Computed values

Within PET-OMat-S+D3(BJ) (machine-learned potential), CsZnP (P-6m2) is found to have a formation energy per atom of -0.39 eV atom⁻¹. Ag5In (P-62m) was studied in r2SCAN meta-GGA, where its resistivity ρ at 300 K equals 4.5 μΩ-cm. Within r2SCAN meta-GGA, Tl2SCl6 (Immm) is found to have a lowest zone-centre optic mode frequency (negative when imaginary) of 29.72 1/cm. ZnSn2O5 (Cmcm) was studied in DD-r2SCANH+SOC, where its computed band-gap energy equals 4.04 eV. Within HSE06 hybrid DFT, InAsSSe3 (P1) is found to have a formation energy per atom of -0.27 eV atom⁻¹. Within HSE06+D3(BJ), HfZrTiTeSe5 (P1) is found to have a cell volume per atom of 23.5 Å3/atom. Within r2SCAN meta-GGA, AgIrS2 (R-3m) is found to have a formation energy per atom of -0.28 eV atom⁻¹. Within DFT (PBEsol), Al3Rh2 (P-3m1) is found to have a lowest zone-centre optic mode frequency (negative when imaginary) of 168.6 1/cm. Li2NaTaS4 (P-42m) ((001) plane strained biaxially by +4.5%) was studied in r2SCAN+D3(BJ), where its elastic strain energy equals 11.39 meV atom⁻¹ and its average in-plane stress (tensile positive) equals 1.211 GPa. Ca3Al2O6 (I4/mmm) was studied in r2SCAN meta-GGA, where its static εr equals 15.5. Experiment gives Ca3Al2O6 (Pa-3) a static permittivity of 14.5 (ceramic, microwave frequency, sintered at 1425 C). Ba2SrSc (P4mm) was studied in DFT (PBEsol), where its formation energy per atom equals 0.22 eV atom⁻¹. Within WC, Sc2Zr2CoNiZn2 (I4mm) (remark: doubtful: the average over energy may be far from the value at the Fermi level itself, and can even change the other way) is found to have a density of electronic states g(E) within roughly 0.2 eV on either side of the Fermi level of 0.830 states/eV per atom. Ba3CoN2O (P4/mmm) was studied in HSE06 hybrid DFT, where its Voigt–Reuss–Hill shear modulus equals 30.87 GPa, its Young's modulus (Voigt–Reuss–Hill average) equals 76.60 GPa, its elastic tensor component C11 equals 99.18 GPa, its elastic tensor component C12 equals 37.54 GPa, its elastic tensor component C13 equals 22.65 GPa and its elastic tensor component C33 equals 83.45 GPa. HfZr2S6 (C2/m) was studied in HSE06+D3(BJ), where its hole effective mass (harmonic mean over directions) equals 0.591 mₑ, its Voigt–Reuss–Hill shear modulus equals 32.83 GPa, its Young's modulus (Voigt–Reuss–Hill average) equals 79.70 GPa and its Poisson's ratio from the Hill-averaged bulk and shear moduli equals 0.214. Ta2CoAl3 (R-3m) (-0.5% uniaxial strain along [11-20]) was studied in SevenNet-l3i5 (machine-learned potential), where its elastic strain energy equals 0.219 meV atom⁻¹ and its σ (uniaxial, tension positive) equals -0.963 GPa. Cu2MgI4 (I-42m) was studied in DFT (PBEsol), where its formation energy per atom equals -0.66 eV atom⁻¹. ordered Cd0.6Zn0.4Se0.8Te0.2 (Imm2) was studied in SevenNet-l3i5 (machine-learned potential), where its formation energy per atom equals -0.61 eV atom⁻¹. Within HSE12s, dicopper oxide (Cu2O) (Pn-3m) (uniaxially strained by +0.75% along [111]) is found to have a computed band-gap energy of 2.29 eV. In experiments on unstrained Cu2O (Pn-3m), the band gap is 2.2 eV (direct). Ni2In-type magnesium stannide (P6_3/mmc) was studied in DFT (PBEsol), where its cell volume per atom equals 23.4 Å3/atom. When Mg2Sn (Fm-3m) is measured, the volume is 25.73 Å³/atom (diffraction). Within r2SCAN meta-GGA, Ga2Ge2O7 (C2/m) is found to have a hole effective mass (harmonic mean over directions) of 1.853 mₑ. Fe2PtPd (P4/mmm) (under biaxial strain of +2.4% in the (001) plane, other dimensions fixed) was studied in vdW-DF, where its density of electronic states g(E) within roughly 0.2 eV on either side of the Fermi level equals 0.775 states/eV per atom, its average band velocity magnitude at EF equals 3.880 10⁵ m/s, its spin polarization near EF equals -62.73 % and its maximum site-projected spin moment equals 3.009 Bohr magnetons. LuTaN2O (Ima2) was studied in DFT (PBEsol), where its crystallographic density Dx equals 11.06 g cm⁻³, its average nearest-neighbor distance ⟨dNN⟩ equals 2.067 Å, its a equals 7.758 Å, its b-axis length equals 5.511 Å, its lattice parameter c equals 5.619 Å and its average distance from the Lu site to its 5 nearest neighbors equals 2.292 Å. MgCu2GeTe4 (I-42m) (at 4 GPa) was studied in DFT (PBEsol), where its cell volume per atom equals 26.1 Å3/atom. Cd2SnPbGe2P2As2 (P1) ((100) plane strained biaxially by +0.8%) was studied in DFT (PBEsol), where its cell volume per atom equals 24.1 Å3/atom.